Calculated properties

- Cd3S2Se (space group P3m1), at 3 GPa: PBEsol unit-cell parameter a 4.121 Å, unit-cell parameter c 10.11 Å, crystal density 5.365 g cm⁻³, mean nearest-neighbor separation 2.506 Å
- rhombohedral Pd3Zn (space group R-3m), on the lattice of Cu3Zn: PBEsol calculated bandgap 0.00 eV
- TiSSe (space group P2/m): optB88-vdW calculated bandgap 0.00 eV
- orthorhombic W2MoSi6 (space group C222): PBEsol (remark: without LO-TO splitting) highest-frequency Γ mode without LO–TO splitting 421 cm-1
- cubic MgPb2TeO6 (space group Fm-3m), +1% biaxial strain in the (001) plane, other dimensions held: HSE06@PBE calculated bandgap 3.76 eV
- tetragonal BaSrZr2O6 (space group P4/mmm): B3LYP calculated direct band gap 5.256 eV
- CaY2SnS6 (space group P-6m2): PET-OMat-S (machine-learned potential) frequency of the lowest Γ-point optical mode (negative values denote imaginary frequencies) -129.0 cm-1
- BiSbO2Te2 (space group Cmmm), at 1.5 GPa: PBE maximum first-shell bond length around oxygen 2.290 Å, ΔV/V0 -2.261 %
- rhombohedral AlInN2 (space group R-3m): PBEsol (remark: doubtful) conduction-band effective mass 0.19 m_e
- rhombohedral CaZnO2 (space group R3m): r2SCAN calculated direct band gap 2.081 eV
- rhombohedral FeIr3Sn4 (space group R3), +1.6% biaxial strain in the (0001) plane: PBEsol (remark: not the ground state) volume per atom 17.0 Å^3/atom
- rock-salt ZrB (space group Fm-3m): PET-OMat-S (machine-learned potential) longitudinal sound velocity vl (polycrystalline) 6.379 km s⁻¹, polycrystalline transverse sound velocity 3.081 km s⁻¹, Debye temperature derived from elastic moduli 420.4 K
- B2 RuGa (space group Pm-3m): PW91 volume per atom 13.9 Å^3/atom; vs experiment: volume 13.64 Å³/atom (diffraction)
- rhombohedral Hf2Zr3N5 (space group R-3m), -3% biaxial strain in the (0001) plane: PET-MAD-S 1.6 (machine-learned potential) volume per atom 11.6 Å^3/atom
- trigonal Sc2GaN3 (space group P-3m1): GW (G₀W₀@PBE) calculated direct band gap 3.027 eV
- tetragonal Mn2SbO6 (space group P42/mnm): r2SCAN magnetic moment 0.78 Bohr magnetons per atom